Computed values

crystal  symmetry  functional  remark  heat of formation [eV/atom]  lab value
yttrium orthoniobate  P-4m2, no. 115  PBE  -  -2.92  -
LaYTe$_{6}$  Amm2, no. 38  PBEsol  doubtful: it includes the strain energy of another functional's geometry  -1.02  -
ZrTi$_{2}$Co$_{3}$P$_{3}$  Ima2, no. 46  PBE  -  -1.07  -
MoHg6  Fm-3m  vdW-DF  doubtful: it includes the strain energy of another functional's geometry  0.30  -
PtSnTa$_{2}$Se$_{8}$  P3m1, no. 156  LDA  doubtful: it includes the strain energy of another functional's geometry  -0.53  -
GeBi2Te4  R3m  r2SCAN  doubtful: it includes the strain energy of another functional's geometry  -0.17  GeBi2Te4 (alloy, R-3m): formation enthalpy -114 kJ/mol (quantitative DTA)
TaWMo  P3m1, no. 156  PBE  -  -0.09  -
SbSc3O6  R3  SevenNet-l3i5+D3(BJ) (machine-learned potential)  -  -2.97  -
SnSi4C3Ge2  R3m  r2SCAN+rVV10  doubtful: it includes the strain energy of another functional's geometry  0.11  -
La2MnAlS6  P4/mmm  PBE  doubtful: it includes the strain energy of another functional's geometry  -1.34  -
In$_{2}$GaN$_{2}$As  Imm2, no. 44  PBEsol  -  -0.08  -
TiSi2C2Sn  P3m1  PBE  doubtful: it includes the strain energy of another functional's geometry  0.12  -
PbFe$_{2}$TiO$_{6}$  R3, no. 146  PBEsol  -  -1.77  -
WPtS$_{2}$Se$_{2}$  P-3m1, no. 164  PBE+D3(BJ)  -  -0.35  -
Zn$_{6}$STe$_{5}$  P-4m2, no. 115  LDA  doubtful: it includes the strain energy of another functional's geometry  -0.44  -
ZrNiC2  Pnma  PBE  -  0.13  -
VMo$_{2}$GeSi$_{5}$  I4mm, no. 107  PET-OMat-S (machine-learned potential)  -  -0.40  -
MnVO$_{3}$  P2$_{1}$/c, no. 14  PBE+U  -  -2.28  -
ScGaS$_{2}$Se  P2/m, no. 10  PET-OMat-S (machine-learned potential)  -  -0.95  -
In6GaP2As5  R3m  PET-MAD-S 1.6 (machine-learned potential)  -  -0.37  -
LuScFe4O8  C2/m  PBE  not the ground state; doubtful: it includes the strain energy of another functional's geometry  -1.99  -
Ti$_{3}$CrN$_{4}$  Pm-3m, no. 221  PBEsol  -  -1.62  -
Mg$_{3}$Zn$_{2}$S$_{3}$Se$_{2}$  R3m, no. 160  PBEsol  -  -1.11  -
RbHg$_{2}$BO$_{3}$F$_{2}$  R32, no. 155  SevenNet-l3i5 (machine-learned potential)  -  -1.55  -
In8N7As  Cm  PET-MAD-S 1.6 (machine-learned potential)  -  -0.06  -
Ag$_{2}$NiGeTe$_{4}$  I-42m, no. 121  PET-OMat-S (machine-learned potential)  -  0.10  -
Li$_{2}$TiWO$_{6}$  R3, no. 146  MS2  doubtful: it includes the strain energy of another functional's geometry  -2.49  -
ScAl7N8  Cm  MACE-MPA-0 (machine-learned potential)  -  -1.46  -
LaScTa2Se8  Cm  PBE  -  -1.01  -
Ge5SiN8  F-43m  PET-OMAD-S (machine-learned potential)  -  -0.28  -
Pb3Sn3STe5  Pmmm  r2SCAN  -  -0.38  -
K2PbCuBr6  Fm-3m  revPBE  -  -1.15  -